Ga$_5$InN$_6$ [Cm] | HSE06@PBE | calculated electronic band gap: 2.22 eV
BAlN$_2$ [P$\bar{4}$m2], -1.5% biaxial strain in the (001) plane, other dimensions held | HSE06@PBE | calculated electronic band gap: 4.53 eV
arsenopyrite-type RuSbS, +1.5% uniaxial strain along [010] | GLLB-SC | calculated electronic band gap: 1.41 eV
ScSbTe3 [C2/m] | PBE+D3(BJ) (remark: doubtful: the gap is so narrow that the bands may be crossed or inverted) | calculated electronic band gap: 0.10 eV
MoW$_3$S$_8$ [Pmm2], -3.6% biaxial strain in the (010) plane | PBE+D3(BJ) | calculated electronic band gap: 0.90 eV [experiment: Mo0.25W0.75S2 (alloy, P63/mmc): optical gap = 1.9 eV (1 layer, reflectance contrast at room temperature)]
Sc$_2$Ge$_2$Se$_2$S$_3$ [P3m1], -1% biaxial strain in the (0001) plane | DFT-PBEsol | calculated electronic band gap: 0.92 eV
InGaAsBi [P3m1], on the lattice of InGaAsSb | PBEsol+D3(BJ) | calculated electronic band gap: 0.00 eV
Ca$_2$Rb$_2$Cl$_5$Br [Cmmm], on the lattice of Cs2Ca2Cl5Br | PBE0@PBE | calculated electronic band gap: 6.69 eV
Al2Cu [C2/m], +1% biaxial strain in the (001) plane | DFT-PBE | calculated electronic band gap: 0.00 eV [experiment: unstrained Al2Cu (Al2Cu type, I4/mcm): band gap = 0 eV (a metal, no gap)]
MoTiN$_2$ [Pmm2], -1% biaxial strain in the (100) plane | DFT-PBE | calculated electronic band gap: 0.00 eV
inverse spinel Ga$_2$MgO$_4$ [Imma], -2.4% uniaxial strain along [010], other dimensions held | HSE06@PBE | calculated electronic band gap: 4.69 eV
Bi$_2$As$_2$SeTe$_2$S$_3$, 2D sheet, on the lattice of Bi2Sb2SeTe2S3 | PBE0@PBE | calculated electronic band gap: 1.61 eV
Ga2AlN3 [Cmc21], -2.4% biaxial strain in the (001) plane, other dimensions held | HSE06@PBE | calculated electronic band gap: 4.28 eV [experiment: Ga2AlN3 (alloy, P63mc): band gap = 4.09 eV (film, photoluminescence peak)]
NiZrHf$_2$Si$_4$ [Pm] | MS2 | calculated electronic band gap: 0.00 eV
GaTlPAs [P222$_1$] | PBEsol+D3 | calculated electronic band gap: 0.00 eV
TlAgS [Pnma] | DFT-r2SCAN | calculated electronic band gap: 0.64 eV